Computed values

Q: What does DFT (PBEsol) give for the (0001) surface of GaInO3 [R-3] (9.4 Å film)?
A: The calculated energy gap is 1.91 eV.
As measured, bulk GaInO3 (β-Ga2O3 type, C2/m) has a band gap of 3.3 eV (approximate).

Task: estimate the DFT (PBEsol) result for Mg1 O6 Si2 Sn1 [C2/c, monoclinic].
Answer: calculated energy gap 3.14 eV

Q: What does DFT-LDA give for As1 Ir2 S2 Sb1 [P2_1, monoclinic]?
A: The calculated energy gap is 1.11 eV.

Q: What does DFT (PBEsol) give for a (110) slab of B1 O4 Sb1 [I4_1/amd, tetragonal] (8.9-Å-thick slab)?
A: The calculated energy gap is 1.53 eV.

Q: What does HSE06@PBE give for SiGeO4 [I41md]?
A: The calculated energy gap is 4.99 eV.

Task: estimate the DFT (r2SCAN) result for the (111) surface of In [Im-3m] (8.8 Å film).
Answer: calculated energy gap 0.00 eV
Measurements on bulk In (I4/mmm) find a band gap of 0 eV (a metal, no gap).

Q: What does HSEsol give for a (11-20) film of InGaNAs (about 7 Å thick (on the ordered crystal's own axes))?
A: The calculated energy gap is 0.41 eV.

Task: estimate the DFT (PBEsol) result for ordered In0.5Al0.25Ga0.25Sb [I-4, tetragonal].
Answer: calculated energy gap 0.16 eV

Task: estimate the HSEsol result for a sheet of HfSeTe [P2/m] (1 layer) (remark: doubtful: the step to a band edge, which was taken from another method's bands, may not hold here).
Answer: calculated energy gap 0.00 eV

Q: What does DFT (PBE) give for Li2GaAlO4 [C2221]?
A: The calculated energy gap is 3.85 eV.

Task: estimate the DFT (r2SCAN) result for Sr2ZrTiO6 [P4/mmm].
Answer: calculated energy gap 2.76 eV

Q: What does DFT-LDA give for Hf1 O8 Si2 Sn1 [I-4m2, tetragonal]?
A: The calculated energy gap is 2.48 eV.

Q: What does DFT-LDA give for the (010) surface of BiSeCl [Pnma] (8.3 Å film)?
A: The calculated energy gap is 1.94 eV.

Q: What does DFT (r2SCAN) give for ordered Sn0.375Si0.625 [Cm, monoclinic]?
A: The calculated energy gap is 0.00 eV.

Q: What does HSE06@PBE give for GaAl4As4P [I-4]?
A: The calculated energy gap is 2.10 eV.

Task: estimate the hybrid DFT (HSE06) result for a 2D sheet of Cl1 In1.
Answer: calculated energy gap 3.51 eV

Q: What does DFT (PBEsol) give for a (010) slab of ordered Sn0.5Ge0.5N [Ima2, orthorhombic] (11.5-Å-thick slab)?
A: The calculated energy gap is 0.61 eV.

Task: estimate the HSE06@PBE result for a (311) slab of Ca1 Cl2 [Fm-3m, cubic] (10.0-Å-thick slab).
Answer: calculated energy gap 6.62 eV
In experiments on bulk Ca1 Cl2 (Pnnm), the band gap is 10.5 eV (single crystal, XPS and quantum yield).

Q: What does DFT (PBEsol) give for a (010) slab of ordered AlP0.5As0.5 [Cm, monoclinic] (6.0-Å-thick slab)?
A: The calculated energy gap is 0.33 eV.

Q: What does HSE06@PBE give for orthorhombic MgSiN2 [Pna2_1, orthorhombic]?
A: The calculated energy gap is 5.57 eV.
In the lab, it shows a band gap of 5.6 eV (X-ray emission and absorption).

Q: What does DFT (PBEsol) give for a (11-20) slab of ordered ZnS0.5Te0.5 [R3m, rhombohedral] (6.1-Å-thick slab)?
A: The calculated energy gap is 1.72 eV.
Measurements on bulk ZnS0.5Te0.5 (alloy) find a band gap of 2.36 eV.

Q: What does HSE03 give for a (11-20) slab of ordered AlP0.6As0.4 [R3m, rhombohedral] (5.9-Å-thick slab)?
A: The calculated energy gap is 0.81 eV.

Q: What does MS2 give for a sheet of VReSe4?
A: The calculated energy gap is 1.06 eV.

Q: What does DFT (PBEsol) give for O3 Y2 [Pbcn, orthorhombic]?
A: The calculated energy gap is 4.29 eV.
As measured, O3 Y2 (cubic, Ia-3) has a band gap of 5.6 eV.

Task: estimate the DFT (r2SCAN) result for zinc-blende GaN.
Answer: calculated energy gap 2.17 eV
When it is measured, the band gap is 3.3 eV (cubic).

Task: estimate the DFT-LDA result for ordered Ga0.75Al0.25N [Cm, monoclinic].
Answer: calculated energy gap 2.69 eV
Measurements on Ga0.75Al0.25N (alloy, P63mc) find a band gap of 3.95 eV (film, 106 nm, 300 K, spectroscopic ellipsometry).

Q: What does DFT (PBEsol) give for the (11-20) surface of CsNiCl3 [P63/mmc] (10.6 Å film)?
A: The calculated energy gap is 0.37 eV.
In experiments on bulk CsNiCl3 (P63/mmc), the optical gap is 3.51 eV (powder, diffuse reflectance).

Task: estimate the HSE06@PBE result for Na8Tl2ClF7Br2 [Pm].
Answer: calculated energy gap 1.61 eV

Q: What does DFT-LDA give for a (100) slab of ordered ZnSe0.8Te0.2 [I-4m2, tetragonal] (4.1-Å-thick slab)?
A: The calculated energy gap is 2.24 eV.

Task: estimate the HSE06@PBE result for the (11-20) surface of InAlN2 [P3m1] (6.7 Å film).
Answer: calculated energy gap 2.07 eV
When Al0.5In0.5N (alloy, wurtzite, P63mc) is measured, the optical gap is 2.56 eV (film, sputtered on sapphire, degenerate n-type 10^20-10^21 cm-3, Burstein-Moss shifted).

Task: estimate the PBE+rVV10L result for the (010) surface of orthorhombic NiGe [Pnma] (7.0 Å film).
Answer: calculated energy gap 0.00 eV

Task: estimate the HSE03 result for Ge1 Hf1 O8 Si1 Sn1 [P-1, triclinic].
Answer: calculated energy gap 3.39 eV